First-principles data

Sc4GaN5 [I4/m, #87] by LDA (remark: doubtful: it includes the strain energy of another functional's geometry) => ΔHf -1.87 eV per atom
LiCu2BiS4 [I-42m, #121], (001) plane strained biaxially by -0.75% by HSE06 => atomic volume 20.9 Å3/atom
CsRbHgF6 [P3m1] by PET-MAD-S 1.6 (machine-learned potential) => ΔHf -2.00 eV per atom
CsKS [P4/nmm, #129] by PET-OMAD-S+D3(BJ) (machine-learned potential) => ΔHf -1.24 eV per atom
Ti2PdAg [P4/mmm, #123] by MACE-MPA-0 (machine-learned potential) => ΔHf -0.22 eV per atom
HfPtS3Se [P3m1, #156] by PET-OMAD-S+D3(BJ) (machine-learned potential) => atomic volume 19.0 Å3/atom
RbNaIn2Br4 [P2/m] by r2SCAN => atomic volume 35.6 Å3/atom
Ag2CdSiS4 [Pmn21] by PBEsol+D3 => atomic volume 21.0 Å3/atom
W2SiGe [Cmmm, #65] by PET-OMat-S (machine-learned potential) => Voigt–Reuss–Hill shear modulus 50.43 GPa, Hill-averaged Young's modulus 139.4 GPa, VRH Poisson's ratio 0.382, vL (polycrystal) 4.552 km/s, transverse elastic wave velocity in the polycrystal 1.989 km/s, elastic Debye temperature θD 269.6 K
Hf3TiC4 [Pm-3m, #221] by PET-OMAD-S (machine-learned potential) (remark: without LO-TO splitting) => ω_max(Γ) 593 1/cm
1T-PtS2 [P-3m1, #164] by rVV10 (remark: without LO-TO splitting) => ω_max(Γ) 319 1/cm; vs measured: PtS2 (P-3m1): highest zone-centre phonon = 343 cm⁻¹ (film, Raman)
Cu2AlGaTe4 [I-4, #82] by PBEsol+U => atomic volume 27.0 Å3/atom